Computed values

- Ba3Si2As4 (space group C2/c): PET-OMat-S (machine-learned potential) energy of formation -0.8 eV per atom
- AuCu3 (space group Pmmm): PET-OMat-S (machine-learned potential) energy of formation 0.0 eV per atom [lab value: AuCu3 (Pm-3m): formation enthalpy = -29 kJ/mol, or -0.074 eV/atom (320 K)]
- Rb3KNa2Li2Te4 (space group Fmm2): DFT (PBEsol) energy of formation -1.0 eV per atom
- ZnCN2 (space group R-3m): DFT-LDA (remark: doubtful: it includes the strain energy of another functional's geometry) energy of formation -0.2 eV per atom
- Hf3NbAg4Ge8 (space group I4mm): HSE06 hybrid DFT (remark: doubtful: it includes the strain energy of another functional's geometry) energy of formation -0.3 eV per atom
- Ta3V2Mo3 (space group Immm): vdW-DF3-opt1 (remark: doubtful: it includes the strain energy of another functional's geometry) energy of formation -0.1 eV per atom
- Ni6Ge2Si (space group P-62m): r2SCAN meta-GGA (remark: doubtful: it includes the strain energy of another functional's geometry) energy of formation -0.4 eV per atom
- La3Y3PSb5 (space group P1): PET-OMat-S (machine-learned potential) energy of formation -1.3 eV per atom
- RuCo5Cu2 (space group P-6m2): HSE06 hybrid DFT (remark: doubtful: it includes the strain energy of another functional's geometry) energy of formation 0.2 eV per atom
- ScNi5Al4 (space group P4/mmm): DFT-LDA (remark: doubtful: it includes the strain energy of another functional's geometry) energy of formation -0.6 eV per atom
- ZnAl2O4 spinel (space group Fd-3m): r2SCAN+D3(BJ) (remark: doubtful: it includes the strain energy of another functional's geometry) energy of formation -3.0 eV per atom [lab value: formation enthalpy = -2067 kJ/mol (cubic)]
- Zr2PbC MAX phase: HSE06 hybrid DFT (remark: doubtful: it includes the strain energy of another functional's geometry) energy of formation -0.8 eV per atom